lithium metaborate (LiBO2) (space group Cc, #9) by M11 => theoretical E_g 12.4 eV [lab value: LiBO2 (P21/c): optical gap = 7.56 eV (vacuum-UV transmission cutoff)]
PtRhAl2 (space group I-4m2, #119) by r2SCAN => theoretical E_g 0.0 eV
palladium dioxide (PdO2) (space group R-3m, #166) by DD-RSH-CAM => theoretical E_g 3.3 eV
SnPtS2TeSe (space group C2/m, #12) by HSE06+D3(BJ) => theoretical E_g 1.0 eV
Ca2SnS3 (space group Immm) by PBEsol => theoretical E_g 1.4 eV
ordered In0.25Ga0.75N (space group R3m, #160), under +2.25% shear between [1-100] and [11-20] by evGW@r²SCAN => theoretical E_g 1.8 eV [lab value: In0.25Ga0.75N (alloy, P63mc): band gap = 2.55 eV (film, 105 nm, 295 K, optical transmission)]
ordered Cd0.5Hg0.5Se (space group Cm, #8) by HSE06 => theoretical E_g 0.7 eV
PbZnSeTe (space group Cc, #9), using the CdZnSeTe cell parameters by TPSSh => theoretical E_g 0.9 eV
SrMgAg5 (space group I-4m2, #119), +0.75% uniaxial strain parallel to [001] by mBEEF => theoretical E_g 0.0 eV
Sr2BN2I (space group R-3m, #166) by M05 => theoretical E_g 4.9 eV
NbV2C2 (space group R-3m, #166) by SG4 => theoretical E_g 0.0 eV
Hf2Sn (space group I4/mcm, #140) by HSE06 => theoretical E_g 0.0 eV
CoGe2 (space group Pnnm) by r²SCAN+rVV10 => theoretical E_g 0.0 eV [lab value: CoGe2 (phase not stated): band gap = 0 eV (metallic, no gap)]
Ti2PtNiGe2 (space group R3m, #160) by DD-r²SCANH => theoretical E_g 1.1 eV
Hg2Zn3S3Te2 (space group R3m) by revPBE0 => theoretical E_g 0.6 eV
zinc(II) oxide (ZnO) (space group P6_3mc, #186) by N12-SX => theoretical E_g 2.5 eV [lab value: ZnO (phase not stated): band gap = 3.35 eV (bulk literature value)]
GeSbS3 (space group R-3, #148) by HSE06+D3(BJ) => theoretical E_g 1.0 eV
Cs2TiF4Cl2 (space group C2/m), at 3 GPa by LDA => theoretical E_g 3.0 eV
RbBrF2 (space group R-3m, #166), -2.25% biaxial strain parallel to (0001), zero out-of-plane strain by HISS => theoretical E_g 5.5 eV
Cu2ZnZrSe4 (space group I-42m, #121) by HSE06 => theoretical E_g 1.8 eV
tau-manganese aluminum (space group P4/mmm, #123), -0.5% uniaxial strain parallel to [100] by BEEF-vdW => theoretical E_g 0.0 eV
In2Ga2PAs3 (space group P3m1) by HSE12s => theoretical E_g 0.6 eV
Ag2ZnSiS2Te2 (space group Fmm2, #42) by vdW-DF-cx => theoretical E_g 0.0 eV
TaW2ReP4 (space group P-6m2, #187) by PBEsol => theoretical E_g 0.0 eV
magnesia (MgO) by TASK => theoretical E_g 7.3 eV [lab value: band gap = 7.8 eV (magnesia)]
IrCo (space group Fddd, #70) by LDA => theoretical E_g 0.0 eV
Ta2GaB (space group P6_3/mmc, #194) by SCAN => theoretical E_g 0.0 eV
ordered Ga0.25Al0.75P0.75As0.25 (space group Pmm2, #25) by HSE06 => theoretical E_g 2.1 eV
Cs3AgO2 (space group Ibam, #72) by HISS+SOC => theoretical E_g 3.3 eV
ordered Cs0.5Na0.5Li2As0.5P0.5 (space group Pmm2, #25) by r2SCAN => theoretical E_g 0.7 eV
Pb2Si2CGe3 (space group Cm, #8) by HISS => theoretical E_g 0.0 eV
Sc4Se3Te3 (space group Cm) by rVV10 => theoretical E_g 0.3 eV